YbAuIn₂ in Cmcm
functional: r2SCAN+SOC
average volume per atom: 22.9 Å3/atom
measured: volume 23.16 Å³/atom (diffraction)

Ni₂CuAl(110) surface in Pmmm, 4.1-Å-thick slab
functional: PET-OMat-S (machine-learned potential)
surface energy: 1.66 J m⁻²

ordered In₀.₇₅Ga₀.₂₅Sb in Pm3̄m
functional: LAK
average DOS within approximately ±0.4 eV of the Fermi level: 0.543 states/eV per atom

YNi₂Al₃ in P6/mmm
functional: r2SCAN+SOC
average DOS within approximately ±0.4 eV of the Fermi level: 0.432 states/eV per atom

Ca₂Pt₆Si₃ in P31m, point defect As_Si, sublattice concentration 1/9
functional: WC
remark: doubtful: it includes the strain energy of another functional's geometry
energy of substitution: 0.88 eV

HfCuZn(112̄0) surface in P6̄m2, 6.4-Å-thick slab
functional: TASK
average DOS within approximately ±0.2 eV of the Fermi level: 0.703 states/eV per atom

HfRuNiSi₂(100) surface in I4̄m2, 7.6-Å-thick slab
functional: TM
remark: doubtful: it includes the strain energy of another functional's geometry
surface energy: 2.80 J m⁻²

ordered In₀.₂₅Ga₀.₂₅Al₀.₅P in Pmm2, neutral point defect In_Ga, supercell size: 64 atoms
functional: r2SCAN
average nearest-neighbor outward relaxation at the defect site: 0.142 Å
maximum displacement of a host atom from its unrelaxed position: 0.146 Å

Ag₂SnSe₃(010) surface in Cmc2₁, 3.7-Å-thick slab
functional: HSEsol
E_vac − E_VBM: 5.83 eV

Ti₂Al in P6₃/mmc
functional: r2SCAN
lattice parameter a: 4.543 Å
c-axis length: 5.524 Å
density ρ: 4.128 g/cc
⟨dNN⟩: 2.669 Å
shortest interatomic distance: 2.623 Å

Ag3PS3 in R3c
functional: PBEsol
E_f: -0.10 eV atom⁻¹

MgAg₂SiS₄ in I4̄2m
functional: HSE06
calculated smallest direct gap: 2.726 eV
hole effective mass (harmonic mean over directions): 1.098 mₑ

Pb₇S₂Se₂Te₃ in P1̄
functional: MACE-MPA-0 (machine-learned potential)
wavenumber of the lowest-lying optical phonon at the Brillouin zone centre (negative if imaginary): -31.83 cm⁻¹

FrCuF₃ in I4/mcm
functional: PBEsol
calculated energy gap: 0.00 eV

SrZn2Ge2 in P4/nmm
functional: HSE06
calculated energy gap: 0.00 eV
measured: SrZn2Ge2 (I4/mmm): band gap 0 eV (metallic, no gap)

MgZn₂SSe₂(112̄0) surface in P3m1, 4.0-Å-thick slab
functional: optPBE-vdW
E_vac − E_VBM: 6.13 eV

La3PAs2 in Immm, (001) surface, 19.3 Å film
functional: PBEsol
average DOS within approximately ±0.2 eV of the Fermi level: 0.271 states/eV per atom

Y₂Pt₃AuGa₄ in P4̄m2
functional: PBEsol
average DOS within approximately ±0.4 eV of the Fermi level: 0.529 states/eV per atom

Sb₅Se₅S₂(100) surface in C2/m, 13.1-Å-thick slab
functional: HSE06
calculated energy gap: 0.00 eV

SrAg₃Ga₉ in P1̄, neutral point defect V_Ga (site 4 of 5), 26 atoms per supercell, pure elements as reference
functional: r2SCAN
remark: doubtful: a label or description may not fit the structure that was computed
formation energy: -0.34 eV

ordered Hf₄.₅Ti₀.₅In in P4/mmm, point defect Ta_Hf (site 2 of 4), sublattice concentration 1/18
functional: MACE-MPA-0 (machine-learned potential)
energy of substitution: 0.43 eV

RbVBr₃(101̄0) surface in P6₃/mmc, 19.0-Å-thick slab
functional: PBEsol+DMFT
maximum long-time d-shell magnetic moment in the paramagnetic phase: 2.966 Bohr magnetons
largest instantaneous d-shell moment m_inst: 3.051 Bohr magnetons

CaAgZnSi₂ in I4̄m2
functional: LDA
average DOS within approximately ±0.4 eV of the Fermi level: 0.202 states/eV per atom

LaAuO(112̄0) surface in R3̄m, 8.1-Å-thick slab
functional: r2SCAN
surface energy: 0.74 J m⁻²